Compound	Space group	System	Method	Remark	Result	experiment
Sn3Se5S	-	sheet	PBEsol	doubtful	ionization potential (IP) 6.04 eV	-
InBAs2	R3m	-	PBE	-	mean atomic volume 21.5 Å^3/atom	-
NiCoSi₄	P4/mmm, no. 123	-2.4% biaxial strain in the (001) plane	PBE	-	mean atomic volume 12.7 Å^3/atom	-
hafnium silicon selenide	P4/nmm, no. 129	-	PBE+D3(BJ)	-	lowest q = 0 optical phonon frequency ν_opt (minus sign if imaginary) 97.22 cm-1	-
Cd2SbTaAs4	Pmm2	on the lattice of Zn2SbTaAs4	MS2	doubtful	density of states within about 0.2 eV of the Fermi energy 0.246 states/eV per atom	-
cubic PbTiO3	Pm-3m	on the lattice of BaTiO3	PBEsol	-	bulk modulus B 153 GPa	unstrained PbTiO3 (tetragonal perovskite, P4mm): bulk modulus = 82.4 GPa (powder, 298 K, Birch-Murnaghan fit, K0' fixed at 4, diamond-anvil X-ray diffraction)
In₂CTe	R3m, no. 160	-2% biaxial strain in the (0001) plane	PBEsol	-	calculated energy band gap 0.00 eV	-
CoPt₅Si₂Ge	Amm2, no. 38	-	PBEsol	-	net magnetization 0.02 μB/atom	-
Au₂Lu	I4/mmm, no. 139	-	LDA	doubtful	average Fermi velocity 7.283 10⁵ m/s	-
TeBr2	P42/mnm	at 2 GPa	r²SCAN+D3(BJ)	-	(V − V_0)/V_0 -13.89 %	-
Re2SSeTe2	P3m1	-	PBE+D3(BJ)	-	E_form -0.01 eV per atom	-
Na₅In₃O₄	C2/m, no. 12	-	MACE-MPA-0 (machine-learned potential)	-	E_form -0.97 eV per atom	-
δ-tungsten mononitride	P6̄m2, no. 187	-	PET-OMAD-S (machine-learned potential)	-	mean atomic volume 10.1 Å^3/atom	volume = 10.23 Å³/atom (diffraction)
Zn₈S₇Te	P3m1, no. 156	+2.4% uniaxial strain along [11-20]	Stillinger-Weber (force field)	-	total energy per atom referenced to zero strain 4.323 meV atom⁻¹; uniaxial stress σ (positive in tension) 2.764 GPa	-
PdTiTe₂S₂	P2/m, no. 10	-	LAK	doubtful: it includes the strain energy of another functional's geometry	E_form -0.57 eV per atom	-
filled skutterudite Fe₄LaSb₁₂	-	-	SevenNet-0 (machine-learned potential)	-	E_form -0.25 eV per atom	-